DFT results

## Zr4AlAsN2 (space group P-6m2, hexagonal)
HSE06 results
volume: 16.0 Å³ per atom

## rock-salt GaN (space group Fm-3m, cubic), uniaxial strain ε = -2% along [001]
rSCAN results
volume: 9.4 Å³ per atom
expt.: unstrained GaN (P63mc): volume = 11.52 Å³/atom (diffraction)

## cubic CdS (space group F-43m, cubic)
WC results
volume: 24.4 Å³ per atom
expt.: volume = 24.81 Å³/atom (diffraction)

## AuCu2In (space group I-4m2, tetragonal)
optB88-vdW results
volume: 16.0 Å³ per atom